formula; symmetry; system; measured; method; remark; result
trigonal InGaN₂; P3m1; (0001) biaxial strain, ε = +1.5%; -; r2SCAN; -; "energy relative to the unstrained structure 5.545 meV atom⁻¹; average in-plane stress (tensile positive) 4.443 GPa"
murdochite-type Ni₆MnO₈; Fm-3m; -1.5% [110] uniaxial strain; unstrained Ni6MnO8 (Fm-3m): volume 9.60 Å³/atom (diffraction); MACE-MPA-0 (machine-learned potential); not the ground state; average volume per atom 10 Å³/atom
germanium; -; -; microindentation hardness 7.8 GPa, longitudinal speed of sound 5400 m/s, transverse speed of sound 3.1 km/s (293 K), Debye temperature 360 K (approximate value); GFN1-xTB (tight binding); -; "H_V (empirical estimate) 4.890 GPa; longitudinal wave velocity of the polycrystalline aggregate 4.768 km s⁻¹; transverse sound velocity v_t of the polycrystalline aggregate 2.559 km s⁻¹; θ_D^el 293.4 K"
orthorhombic TaNb₃CN₃; Pmm2; +1% [001] uniaxial strain; -; PET-OMAD-S (machine-learned potential); -; average volume per atom 11 Å³/atom
rhombohedral indium(II) telluride; R3m; (0001) biaxial strain, ε = +2.4%; -; PBE+D3(BJ); -; out-of-plane strain normal to (0001) -1.914 %
cubic LiPtAl₂; Fm-3m; -; volume 13.44 Å³/atom (diffraction); WC; -; average volume per atom 14 Å³/atom
HoNi6Ge4Si2; P6/mmm; -; -; PBE; -; average volume per atom 14 Å³/atom
cubic CsW₂O₆; Fd-3m; (001) biaxial strain, ε = +1%; -; SevenNet-0 (machine-learned potential); -; average volume per atom 16 Å³/atom
orthorhombic VNiGeSi; Pmn2₁; -; -; PET-OMat-S (machine-learned potential); -; enthalpy of formation -0.2 eV/atom
trigonal AlBNP; P3m1; (0001) biaxial strain, ε = -2%; -; PET-OMat-S (machine-learned potential); -; "energy relative to the unstrained structure 11.87 meV atom⁻¹; average in-plane stress (tensile positive) -8.395 GPa"
orthorhombic Y₂ScNb; Pmm2; -; -; LDA; -; enthalpy of formation 0.3 eV/atom
rhombohedral Ga₅AlSb₆; R3; -; -; PET-OMat-S (machine-learned potential); -; "C44 23.79 GPa; polycrystalline Poisson's ratio ν (Hill average) 0.243; H_V (empirical estimate) 4.152 GPa; longitudinal wave velocity of the polycrystalline aggregate 3.989 km s⁻¹; transverse sound velocity v_t of the polycrystalline aggregate 2.325 km s⁻¹; θ_D^el 246.8 K"
9R elemental lithium; -; -; band gap 0 eV (a metal, no gap); AM05; -; calculated band gap 0.0 eV
tetragonal Ru₂HgSi; P4/mmm; -2.4% [110] uniaxial strain; -; PBEsol; -; "density of electronic states g(E) within roughly 0.2 eV on either side of the Fermi level 1.080 states/eV per atom; average band velocity magnitude at E_F 3.160 10⁵ m/s; energy relative to the unstrained structure 5.704 meV atom⁻¹; uniaxial tensile stress (negative in compression) -5.082 GPa"
tetragonal Sr₂TiRuO₆; P4/mmm; external pressure of 2 GPa; -; PBE; -; "lattice parameter a 3.911 Å; cell parameter along the c axis 7.933 Å; ρ 5.750 g/cm³; average nearest-neighbor distance 2.113 Å; mean Ti-site bond distance (CN = 6) 1.953 Å"
w-BN; P63mc; -1.5% biaxial strain in the (0001) plane; -; PBE; -; out-of-plane strain normal to (0001) 0.175 %
trigonal Ga₂AlAs₃; P3m1; -2.4% equibiaxial strain in (10-10), other strain components zero; -; HSE06; -; calculated smallest valence-to-conduction band gap at the same k-point 1.602 eV
monoclinic Sc₃InN₄; C2/m; -1.5% equibiaxial strain in (001), other strain components zero; -; SevenNet-0 (machine-learned potential); -; "energy relative to the unstrained structure 7.553 meV atom⁻¹; average in-plane stress (tensile positive) -7.059 GPa"
BiPbO2; P63/mmc; -; -; PBE; -; average volume per atom 20 Å³/atom
orthorhombic Mn₇Co; Pmmm; -; -; vdW-DF-C09; -; "density of electronic states g(E) within roughly 0.2 eV on either side of the Fermi level 1.294 states/eV per atom; spin polarization near the Fermi level 12.23 %; largest atomic spin magnetic moment 1.842 Bohr magnetons"
AlB7N8; Fmm2; at 1 GPa; -; r2SCAN+D3(BJ); doubtful; conduction-band effective mass 0.89 m_e
Mg3SeTe2; P3m1; -0.5% biaxial strain in the (0001) plane; -; HSE06@PBE; -; calculated band gap 2.7 eV
Re₃Te₂Se₂Br; -; two-dimensional structure, biaxial in-plane strain ε = +0.5%; -; PBE; -; "energy relative to the unstrained structure 0.161 meV atom⁻¹; mean in-plane stress (σ_xx + σ_yy)/2 (negative in compression) 0.405 N/m"
ScBi2FeO6; R3; -; -; SevenNet-l3i5 (machine-learned potential); without LO-TO splitting; highest optical phonon frequency at Γ 613 cm⁻¹
tetragonal NiCd₄; I4/mmm; -; -; PBE; -; density of electronic states g(E) within roughly 0.2 eV on either side of the Fermi level 0.484 states/eV per atom
Sn3SiO8; Immm; -; -; PBE; -; conduction-band effective mass 0.22 m_e
orthorhombic Sr₂HfTiO₆; Amm2; -; -; PBE; doubtful; directional harmonic mean hole mass ⟨1/m_h*⟩⁻¹ 1.326 m_e
monoclinic CoNi₂Cu; P2/m; -3.6% equibiaxial strain in (010), other strain components zero; -; PBEsol; -; calculated band gap 0.0 eV
TlSe-type InGaSe₂; -; -; -; LDA; -; enthalpy of formation -0.5 eV/atom
monoclinic NbTi₃Si₄; Pm; -; -; PET-MAD-S 1.6 (machine-learned potential); -; bulk modulus B_0 149 GPa
cubic perovskite BaMoO₃; Pm-3m; -; -; r2SCAN; -; average volume per atom 13 Å³/atom
cubic hafnium(IV) selenide; Fm-3m; -; HfSe2 (P-3m1): density 7.46 g/cm³; PBE+D3(BJ); -; "ρ 8.155 g/cm³; average nearest-neighbor distance 2.812 Å; lattice parameter a 6.495 Å; shortest Hf nearest-neighbor distance 2.812 Å"